Simulation summary

- Ag2Br6LiSc (#225), under an applied pressure of 6 GPa: MACE-MPA-0 (machine-learned potential) cell volume per atom 24 Å³ per atom
- Cs2NaAuCl6 (I4/mmm): SevenNet-0 (machine-learned potential) cell volume per atom 33 Å³ per atom
- BGaNSb (#25), under an applied pressure of 3 GPa: rev-vdW-DF2 cell volume per atom 16 Å³ per atom
- cubic PbHfO3 (Pm-3m), started as Pmmm: DFT-PBE cell volume per atom 14 Å³ per atom; vs expt.: PbHfO3 (Pbam): volume = 14.10 Å³/atom (100 K, diffraction)
- HfIr2Si4Ti (#6): rVV10 cell volume per atom 15 Å³ per atom
- HfZr2TiSi8 (Cm): DFT-PBE cell volume per atom 16 Å³ per atom
- AgCuCl2 (R3m), at 1.5 GPa: DFT-PBEsol cell volume per atom 21 Å³ per atom
- Nb2Se5 (#139): CHGNet 0.3.0 (machine-learned potential) cell volume per atom 41 Å³ per atom
- ordered W0.25Mo0.75N (#187), -4.5% uniaxial strain parallel to [0001]: MACE-MPA-0 (machine-learned potential) cell volume per atom 10 Å³ per atom
- purple plague (Al2Au) (#225): PBE+D3(BJ) cell volume per atom 18 Å³ per atom; vs expt.: volume = 18.00 Å³/atom (diffraction)
- Cd2InSbO2 (I4/mmm): DFT-PBEsol cell volume per atom 18 Å³ per atom
- cubic LaAlO3 (Pm-3m), +3% uniaxial strain along [111]: PET-OMAD-S (machine-learned potential) cell volume per atom 11 Å³ per atom; vs expt.: unstrained LaAlO3 (Pm-3m): volume = 11.11 Å³/atom (diffraction)
- In2GaAlN4 (Cm), +0.75% uniaxial strain along [100]: DFT-PBEsol cell volume per atom 13 Å³ per atom
- xenotime-type O4PSc: DFT-PBEsol cell volume per atom 10 Å³ per atom; vs expt.: volume = 10.43 Å³/atom (diffraction)
- ordered W0.5Mo0.5Co3 (#187), ε_biax = +1% in the (0001) plane: DFT-PBEsol cell volume per atom 11 Å³ per atom
- CaCdIn10 (#191): DFT-PBE cell volume per atom 30 Å³ per atom
- CaF2Na2O (#123), ε_biax = -1% in the (001) plane: DFT-PBE cell volume per atom 17 Å³ per atom
- ordered Ga0.5Al0.5N (#156), +2% uniaxial strain parallel to [1-100]: DFT-PBE cell volume per atom 11 Å³ per atom
- Mn2Ir2SnSi (Pmn21), -2% biaxial strain in the (001) plane: DFT-PBE cell volume per atom 16 Å³ per atom
- hexagonal Si2W, ε_biax = -2% in the (11-20) plane: DFT-PBEsol cell volume per atom 13 Å³ per atom; vs expt.: unstrained Si2W (I4/mmm): volume = 13.48 Å³/atom (diffraction)
- Ba2O6TiZr (#225): DFT-PBE cell volume per atom 14 Å³ per atom
- E-phase NiSiTi, ε_biax = +1% in the (001) plane: DFT-PBE cell volume per atom 13 Å³ per atom; vs expt.: unstrained NiSiTi (Pnma): volume = 13.19 Å³/atom (diffraction)
- AsCsFe2Si (#107), magnetic moments reversed on every other (110) plane: DFT-PBEsol cell volume per atom 22 Å³ per atom
- AlCCrTa (#186): DFT-r2SCAN cell volume per atom 13 Å³ per atom
- TlGaSeTe (R3m): PET-OMat-S+D3(BJ) (machine-learned potential) cell volume per atom 30 Å³ per atom
- S2Sn (#136): PET-OMat-S (machine-learned potential) cell volume per atom 24 Å³ per atom
- ZrWN2 (P4/mmm), at 1.5 GPa: DFT-PBEsol cell volume per atom 11 Å³ per atom
- CaF6MgRb2 (#225), -0.5% uniaxial strain parallel to [001]: DFT-PBE cell volume per atom 16 Å³ per atom
- Li2HOI (Pnma): DFT-PBE cell volume per atom 20 Å³ per atom; vs expt.: volume = 19.12 Å³/atom (diffraction)
- CuMgZn (#74), +2% uniaxial strain parallel to [100]: DFT-PBEsol cell volume per atom 15 Å³ per atom
- rock-salt SnAs (Fm-3m), at 2 GPa: DFT-r2SCAN cell volume per atom 23 Å³ per atom
- B6CoO12Sr2 (#148): PBE+U cell volume per atom 11 Å³ per atom